Computed values

- rhombohedral In6AlAs4Sb3 [R3m], biaxial ε∥ = -1%, (0001) plane: PET-OMat-S (machine-learned potential) atomic volume 31 A^3/atom
- Ge2Si5C5 [Cm], at 3 GPa: DFT (PBE) longest Ge bond length in the first coordination shell 2.299 Å, volume strain εV -2.212 %
- monoclinic NiP2 [C2/c], biaxial ε∥ = -1.6%, (100) plane: DFT (LDA) atomic volume 14 A^3/atom; vs experimental value: unstrained NiP2 (C2/c): volume 14.50 Å³/atom (diffraction)
- CdTiCl6 [R-3m]: rev-vdW-DF2 hole eff. mass (directional harmonic avg.) 3.436 m_0
- Sn3Se4Te2 [P-3m1], +2% biaxial strain in the (0001) plane, other dimensions held: PBEsol+D3(BJ) (remark: doubtful: the k-mesh, or the interpolation on it, may be too coarse) D(E) averaged from about 0.2 eV below to about 0.2 eV above EF 0.266 states/eV per atom
- orthorhombic hafnium tungsten titanium oxide (HfWTi2O8) [C222], biaxial ε∥ = +2%, (001) plane: DFT (PBEsol) magnetic moment 0.1 μ_B/atom
- InN [F-43m]: rev-vdW-DF2 atomic volume 16 A^3/atom; vs experimental value: InN (P63mc): volume 15.39 Å³/atom (diffraction)
- HfTi3O8 [Immm], +1.2% biaxial strain in the (001) plane: DFT (r2SCAN) hole eff. mass (directional harmonic avg.) 2.147 m_0, energy relative to the unstrained structure 5.779 meV/atom, average in-plane stress (tensile positive) 7.254 GPa
- orthorhombic Ga2B2N3P [Pmm2]: HSE06@PBE theoretical smallest valence-to-conduction band gap at the same k-point 2.741 eV
- tetragonal scandium zinc germanide (ScZn2Ge2) [I4/mmm]: DFT (r2SCAN) D(E) averaged from about 0.2 eV below to about 0.2 eV above EF 0.309 states/eV per atom
- B4 MgO, under an applied pressure of 1.5 GPa: DFT (PBEsol) effective mass of electrons 0.35 m_0
- RuCu [Pm-3m], on the lattice of RuAl: DFT (LDA) (remark: doubtful) bulk elastic modulus 191 GPa